Calculated properties

Compound	Space group	Case	Functional	Remark	Result	experiment
Ca2Au2Cu3	C2/m	-1.2% uniaxial strain along [001]	SevenNet-0 (machine-learned potential)	-	E(ε) − E(0) 0.522 meV/atom; applied uniaxial stress (σ > 0 for tension) -0.721 GPa	-
Co<sub>5</sub>Pd<sub>2</sub>Ni<sub>5</sub>	C2/m	-1% equibiaxial strain in (010)	DFT (r2SCAN)	-	magnetic moment per atom 1.14 Bohr magnetons per atom	-
Ba2Sc2O5	Pbam	at 8 GPa	DFT-PBEsol	-	optical transition energy (median) 8.236 eV	-
Ag<sub>2</sub>CdSiS<sub>2</sub>Se<sub>2</sub>	C2	+0.8% equibiaxial strain in (001)	hybrid DFT (HSE06)	-	computed bandgap 1.75 eV	-
La<sub>6</sub>InGa	P-6m2	2 GPa	DFT (r2SCAN)	-	volume change -4.476 %	-
In<sub>2</sub>Ga<sub>2</sub>SSe<sub>3</sub>	Pm	-	r2SCAN+rVV10	doubtful: it includes the strain energy of another functional's geometry	heat of formation -0.67 eV/atom	-
YP	Pm-3m	-	rMS-RPBEl	-	cell volume per atom 21.2 Å³/atom	YP (Fm-3m): volume 22.69 Å³/atom (diffraction)
Sc<sub>3</sub>Hf<sub>3</sub>MnTeSe	P-6	antiferromagnetic order between adjacent (10-10) planes	DFT (r2SCAN)	-	computed bandgap 0.00 eV	-